- Ga3AlB2N6 (Cm, No. 8): rev-vdW-DF2 unit-cell parameter a 14.05 Å, b-axis lattice constant 2.848 Å, c lattice constant 8.001 Å, density 4.082 g/cm³, mean nearest-neighbour distance 1.659 Å, conventional-cell β 119.8 deg
- FeNiB2 (Amm2, No. 38), +1.5% uniaxial deformation along [100]: GGA-PBE unit-cell parameter a 3.041 Å, b-axis lattice constant 2.893 Å, c lattice constant 7.322 Å, density 7.020 g/cm³, mean nearest-neighbour distance 1.968 Å, shortest center-to-vertex distance in the Fe coordination polyhedron 2.112 Å
- TaW3Mo3 (Cm), +1% biaxial strain in the (001) plane: GGA-PBE unit-cell parameter a 18.53 Å, b-axis lattice constant 4.545 Å, c lattice constant 2.742 Å, density 14.75 g/cm³, mean nearest-neighbour distance 2.740 Å, shortest center-to-vertex distance in the Mo coordination polyhedron 2.736 Å
- tetragonal BiOCl (P4/nmm), +1.5% uniaxial strain along [110]: PBE+D3(BJ) unit-cell parameter a 3.934 Å, c lattice constant 7.263 Å, density 7.697 g/cm³, mean nearest-neighbour distance 2.577 Å, shortest center-to-vertex distance in the O coordination polyhedron 2.337 Å, distance from oxygen to the furthest atom in its first coordination sphere 2.337 Å [measured: unstrained BiOCl (P4/nmm): density 7.72 g/cm³ (288 K); unstrained BiOCl (tetragonal, P4/nmm): a = 3.892, c = 7.376 Å (powder, XRD)]
- NbW3S7Se (Pm), +0.75% uniaxial strain along [010]: PBE+D3(BJ) unit-cell parameter a 5.548 Å, b-axis lattice constant 3.230 Å, c lattice constant 12.05 Å, density 7.286 g/cm³, mean nearest-neighbour distance 2.422 Å, shortest center-to-vertex distance in the S coordination polyhedron 2.402 Å
- ordered In0.5Ga0.5As (P3m1, No. 156), (11-20) in-plane biaxial strain of +1.5%: GGA-PBEsol unit-cell parameter a 4.184 Å, c lattice constant 6.954 Å, density 5.335 g/cm³, mean nearest-neighbour distance 2.527 Å, shortest center-to-vertex distance in the In coordination polyhedron 2.598 Å, distance from indium to the furthest atom in its first coordination sphere 2.663 Å
- Cu2ZnGeTe4 (I-42m, No. 121), (001) in-plane biaxial strain of -0.5%: r2SCAN meta-GGA unit-cell parameter a 5.995 Å, c lattice constant 12.05 Å, density 5.945 g/cm³, mean nearest-neighbour distance 2.576 Å, shortest center-to-vertex distance in the Zn coordination polyhedron 2.662 Å, distance from zinc to the furthest atom in its first coordination sphere 2.662 Å [measured: unstrained Cu2ZnGeTe4 (stannite, I-42m): density 6.067 g/cm³ (300 K, X-ray); unstrained Cu2ZnGeTe4 (I-42m): a = 5.999, c = 11.918 Å (powder X-ray diffraction)]
- La3Al3N2O6 (Cm, No. 8), -3% uniaxial deformation along [010]: GGA-PBEsol unit-cell parameter a 12.25 Å, b-axis lattice constant 5.670 Å, c lattice constant 7.197 Å, density 5.015 g/cm³, mean nearest-neighbour distance 1.906 Å, shortest center-to-vertex distance in the La coordination polyhedron 2.299 Å
- CoNiCu (Imm2): GGA-PBEsol unit-cell parameter a 2.459 Å, b-axis lattice constant 3.520 Å, c lattice constant 7.412 Å, density 9.378 g/cm³, mean nearest-neighbour distance 2.450 Å, shortest center-to-vertex distance in the Cu coordination polyhedron 2.449 Å
- tetragonal BaTiO3 (P4mm), +0.5% uniaxial strain along [001]: GGA-PBEsol unit-cell parameter a 3.963 Å, c lattice constant 4.090 Å, density 6.027 g/cm³, mean nearest-neighbour distance 2.087 Å, shortest center-to-vertex distance in the Ba coordination polyhedron 2.789 Å, distance from barium to the furthest atom in its first coordination sphere 2.907 Å [measured: unstrained BaTiO3 (tetragonal perovskite, P4mm): a = 3.99, c = 4.04 Å; unstrained BaTiO3 (tetragonal, P4mm): density 6.06 g/cm³ (single crystal, 299 K)]
- alpha-Al2O3 (R-3c), at 3 GPa: GGA-PBEsol unit-cell parameter a 4.756 Å, c lattice constant 12.96 Å, density 4.002 g/cm³, mean nearest-neighbour distance 1.854 Å, shortest center-to-vertex distance in the O coordination polyhedron 1.854 Å, distance from oxygen to the furthest atom in its first coordination sphere 1.966 Å [measured: Al2O3 (corundum, R-3c) at ambient pressure: density 4 g/cm³ (298 K); Al2O3 (α, corundum (ruby), R-3c) at ambient pressure: a = 4.759, c = 12.989 Å (single crystal, ruby, about 0.05% Cr2O3)]
- AlVC2 (R3m, No. 160): GGA-PBEsol unit-cell parameter a 3.255 Å, c lattice constant 15.33 Å, density 3.611 g/cm³, mean nearest-neighbour distance 1.893 Å
- Ga2AlP2As (P3m1, No. 156), under 6 GPa pressure: GGA-PBEsol unit-cell parameter a 3.817 Å, c lattice constant 9.364 Å, density 4.262 g/cm³, mean nearest-neighbour distance 2.324 Å, shortest center-to-vertex distance in the As coordination polyhedron 2.367 Å, distance from arsenic to the furthest atom in its first coordination sphere 2.393 Å
- nickel disilicide (NiSi2) (Fm-3m, No. 225): GGA-PBE unit-cell parameter a 5.445 Å, density 4.727 g/cm³, mean nearest-neighbour distance 2.358 Å [measured: a = 5.406 Å (cubic), density 4.83 g/cm³]
- AgGaSn (I4mm, No. 107), (001) in-plane biaxial strain of -1%: GGA-PBEsol unit-cell parameter a 3.101 Å, c lattice constant 12.33 Å, density 8.296 g/cm³, mean nearest-neighbour distance 2.884 Å, shortest center-to-vertex distance in the Ga coordination polyhedron 2.792 Å, distance from gallium to the furthest atom in its first coordination sphere 3.172 Å
- ScGe2InTe5 (P3m1, No. 156), under 1 GPa pressure: rev-vdW-DF2 unit-cell parameter a 4.103 Å, c lattice constant 17.51 Å, density 6.134 g/cm³, mean nearest-neighbour distance 2.861 Å, shortest center-to-vertex distance in the Ge coordination polyhedron 2.799 Å, distance from germanium to the furthest atom in its first coordination sphere 2.804 Å